DFT results

Formula, Space group, System, Method, Remark, Result, experiment
AgZrZn2, P4/mmm, -, GGA-PBEsol, -, lowest ω_opt(Γ) (< 0 if imaginary) 115.9 cm⁻¹, -
orthorhombic LaSeF, "Cmcm, No. 63", -, PET-MAD-S 1.6 (machine-learned potential), -, frequency of the highest optical mode at Γ in the computed cell 374.3 cm⁻¹, -
MgCdZn2Se2S2, C2, -, HSE, -, average volume per atom 23.6 Å^3/atom, -
hexagonal LaSr, "P-6m2, No. 187", -, PET-OMat-S (machine-learned potential), -, lowest ω_opt(Γ) (< 0 if imaginary) 50.36 cm⁻¹, -
rhombohedral PbSi3CGe3, "R3m, No. 160", -, r²SCAN-L, doubtful: it includes the strain energy of another functional's geometry, formation enthalpy 0.28 eV atom⁻¹, -
tetragonal TaScCa2O6, "P4/mmm, No. 123", -, SevenNet-0 (machine-learned potential), -, elastic modulus C44 63.55 GPa; Poisson's ratio (Hill) 0.274; longitudinal wave velocity of the polycrystalline aggregate 7.080 km/s; transverse elastic wave velocity in the polycrystal 3.948 km/s; Debye temperature ΘD from the average sound velocity 554.0 K, -
A15 GaV3, "Pm-3n, No. 223", -, GAM, -, DOS within ~0.2 eV of EF 1.911 states/eV per atom, -
Rb2TlI3, Immm, -, HISS+SOC, doubtful, hole effective mass (harmonic mean over directions) 1.030 m₀, -
rhombohedral Mo2VHf2, "R-3m, No. 166", -, GGA-PBEsol, without LO-TO splitting, highest-frequency Γ mode without LO–TO splitting 218 cm⁻¹, -
tetragonal Pd4Mo, "I4/m, No. 87", +2% isotropic strain within the (001) plane, r²SCAN, -, a 6.330 angstrom; lattice constant c 3.749 angstrom; density 11.53 g/cm³; average nearest-neighbor distance ⟨dNN⟩ 2.713 angstrom; smallest first-neighbour distance of palladium 2.713 angstrom; maximum first-shell bond length around palladium 2.913 angstrom, -
orthorhombic Ir2RuW, "Ama2, No. 40", -, SevenNet-l3i5 (machine-learned potential), -, lowest ω_opt(Γ) (< 0 if imaginary) 65.96 cm⁻¹, -
triclinic AgCuSe4O10, "P-1, No. 2", -, r²SCAN+D3(BJ), -, maximum site-projected spin moment 0.610 μ_B, -
monoclinic PbSb2O6, "C2/m, No. 12", keeping the PbV2O6 lattice, MACE-MPA-0 (machine-learned potential), doubtful: it relaxed to a cell whose proportions differ from the given one's by over 8%; without LO-TO splitting, highest-frequency Γ mode without LO–TO splitting 757 cm⁻¹, -
monoclinic Nb2VN3, "Cm, No. 8", -, PBEsol+DMFT, -, largest long-lived d-shell local moment in the paramagnetic state 0.070 μ_B; maximum instantaneous local moment of a d shell 1.676 μ_B; quasiparticle mass enhancement 1/Z 1.179, -
Mg3Ni2Cu, Cmmm, -, v2-sregTM, doubtful, DOS within ~0.2 eV of EF 0.450 states/eV per atom, -
orthorhombic RhAsTe, "Pmn2_1, No. 31", -, GGA-PBEsol, without LO-TO splitting, highest-frequency Γ mode without LO–TO splitting 258 cm⁻¹, -
monoclinic Cu3AsTe2Se2, "C2, No. 5", "ε = +3% along [001], all other strain components zero", r²SCAN, without LO-TO splitting, highest-frequency Γ mode without LO–TO splitting 198 cm⁻¹, -
rhombohedral Pb3Ge2S2Se3, "R3m, No. 160", -, r²SCAN+rVV10, -, electron band mass 0.20 m₀, -
hexagonal Ga2Rh3Sr, "P6/mmm, No. 191", -, r²SCAN, -, elastic modulus C44 74.99 GPa; Poisson's ratio (Hill) 0.288; longitudinal wave velocity of the polycrystalline aggregate 5.138 km/s; transverse elastic wave velocity in the polycrystal 2.804 km/s; Debye temperature ΘD from the average sound velocity 357.5 K, -
rhombohedral Zn3HgS3Te, "R3m, No. 160", "ε = +1.6% along [1-100], all other strain components zero", r²SCAN, -, elastic strain energy 1.599 meV atom⁻¹; uniaxial stress (tension positive) 1.441 GPa, -
orthorhombic Bi3Sc4Te, "Cmmm, No. 65", -, r²SCAN, -, DOS within ~0.4 eV of EF 0.399 states/eV per atom, -
rhombohedral Zn3Ca2O5, "R-3m, No. 166", -, GGA-PBEsol, without LO-TO splitting, highest-frequency Γ mode without LO–TO splitting 563 cm⁻¹, -
gupeiite (Fe3Si), -, -1.6% uniaxial strain parallel to [001], DFT-LDA, -, DOS within ~0.2 eV of EF 1.060 states/eV per atom; avg. Fermi velocity vF 1.652 10⁵ m/s; spin polarization near EF 47.35 %; maximum site-projected spin moment 2.271 μ_B; elastic strain energy 1.523 meV atom⁻¹; uniaxial stress (tension positive) -3.165 GPa, "unstrained Fe3Si (DO3 ordered, Fm-3m): ordered moment = 1.35 μB (for Fe, polarized neutron diffraction)"
tetragonal NiYSi, "P4/nmm, No. 129", -, PET-OMat-S (machine-learned potential), -, polycrystalline shear modulus in the Voigt-Reuss-Hill approximation 51.53 GPa; Young's modulus E in the Hill approximation 131.5 GPa; elastic modulus C11 170.5 GPa; elastic modulus C12 43.08 GPa; elastic modulus C13 76.84 GPa; elastic modulus C33 145.2 GPa, -